DFT results

formula & symmetry & case & method & remark & result & measured \\
\hline
ordered InTe$_{0.5}$Se$_{0.5}$ & R3m & two-dimensional crystal, layer count 1 & LDA & - & electron effective mass m* 0.16 mₑ & - \\
SnSTe & P3m1 & - & r2SCAN+rVV10 & - & electronic DOS in a window of about ±0.2 eV centered on the Fermi energy 0.231 states/eV per atom & - \\
SnO2 & P3121 & (0001) surface, 6.3 Å film & HSE06+D3(BJ) & - & computed bandgap energy 2.99 eV & bulk SnO2 (P42/mnm): band gap 3.6 eV (bulk) \\
MgCdHgZnTe$_4$ & I$\bar{4}$ & - & PBE+D3(BJ) & - & bulk modulus B$_0$ 39 GPa & - \\
AlSb & F-43m & - & GGA-PBE & - & linear birefringence (e-ray index minus o-ray index) 0.000 & - \\
WO$_3$ & P4/nmm & - & GGA-PBE & - & volume per atom 14.3 Å³ per atom & volume 13.83 Å³/atom (diffraction) \\
TiMoN(110) surface & I4$_1$md & 4.4-Å-thick slab & GGA-PBEsol & - & surface energy σ 2.98 J m-2 & - \\
Ba$_3$SrNb$_2$O$_9$ & P$\bar{3}$m1 & Ta-on-Nb substitution (TaNb), sublattice concentration 1/4 & GGA-PBEsol & doubtful: it includes the strain energy of another functional's geometry & substitution energy -0.44 eV & - \\
Mg2STe & Cm & (010) surface, 4.3 Å film & GGA-PBE & - & mean nearest-neighbour distance 2.474 angstrom; film thickness (nucleus to nucleus) 3.612 angstrom; shortest interatomic distance 2.382 angstrom & - \\
ordered Cs$_{0.25}$K$_{0.5}$Na$_{0.25}$ & P4/mmm & - & MACE-MPA-0 (machine-learned potential) & - & ΔE$_f$ 0.02 eV atom⁻¹ & - \\
Sr$_2$CoH$_6$ & Fm$\bar{3}$m & - & GGA-PBEsol & - & electronic DOS in a window of about ±0.2 eV centered on the Fermi energy 0.179 states/eV per atom & - \\
CoNiAsSb & P3m1 & - & GGA-PBE & doubtful: it includes the strain energy of another functional's geometry & ΔE$_f$ -0.08 eV atom⁻¹ & - \\
MgGeN$_2$(11$\bar{2}$0) surface & P3m1 & 8.0-Å-thick slab & GGA-PBEsol & - & computed lowest direct band-gap energy E$_{dir}$ 0.775 eV & MgGeN2 (Pna21): band gap 4.28 eV (film, optical transmittance) \\
PtMoO4 & Cmmm & neutral O vacancy (next to 1 Mo and 2 Pt), 24-atom cell & GGA-PBEsol & - & electronic DOS in a window of about ±0.4 eV centered on the Fermi energy 0.322 states/eV per atom & - \\
MoCo$_3$(111) surface & Pm$\bar{3}$m & 4.1-Å-thick slab & GGA-PBE & - & electronic DOS in a window of about ±0.2 eV centered on the Fermi energy 1.289 states/eV per atom; spin polarisation in the vicinity of the Fermi level -51.09 %; largest local magnetic moment (spin contribution) 0.816 μ_B & - \\
Al$_3$GaPAs$_2$Sb & Cm & - & GGA-PBE & - & ΔE$_f$ -0.37 eV atom⁻¹ & - \\
CsI & - & (001) film, about 8 Å thick, with Rb for the outermost Cs & GGA-PBE & - & VBM depth below vacuum 5.62 eV & - \\
LaYO$_2$I$_2$ & Imma & - & PBE+D3(BJ) & - & highest Γ-point phonon frequency of the simulation cell 544.7 cm⁻¹; ΔH$_{mix}$ relative to LaOI (P4/nmm) and YOI (P4/nmm) 10.90 meV atom⁻¹; G$_{VRH}$ 23.32 GPa; VRH-averaged elastic modulus E 56.84 GPa; Poisson's ratio (Voigt–Reuss–Hill average) 0.219 & - \\
TiNbRu$_2$(110) surface & Fm$\bar{3}$m & 8.7-Å-thick slab & LDA & - & workfunction 4.36 eV & - \\
rock-salt KCl(110) surface & Fm$\bar{3}$m & 6.8-Å-thick slab & GGA-PBE & - & mean nearest-neighbour distance 3.126 angstrom; film thickness (nucleus to nucleus) 4.412 angstrom; shortest interatomic distance 3.103 angstrom & - \\
orthorhombic Cu$_2$GeSe$_3$(100) surface & Imm2 & 4.0-Å-thick slab & GGA-PBE & - & mean nearest-neighbour distance 2.346 angstrom; film thickness (nucleus to nucleus) 2.547 angstrom; shortest interatomic distance 2.332 angstrom & - \\
L11 CuNi(11$\bar{2}$0) surface & R$\bar{3}$m & 7.4-Å-thick slab & LDA & - & surface energy σ 2.65 J m-2 & - \\
InGa4Sb5 & R3m & (11-20) surface, 8.8 Å film & RPBE & - & VBM depth below vacuum 4.35 eV & - \\
dhcp Al(0001) surface & P6$_3$/mmc & 11.8-Å-thick slab & PET-OMAD-S (machine-learned potential) & - & surface energy σ 0.97 J m-2 & Al (Fm-3m): mean surface energy 0.98 J/m² (solid-vapor surface) \\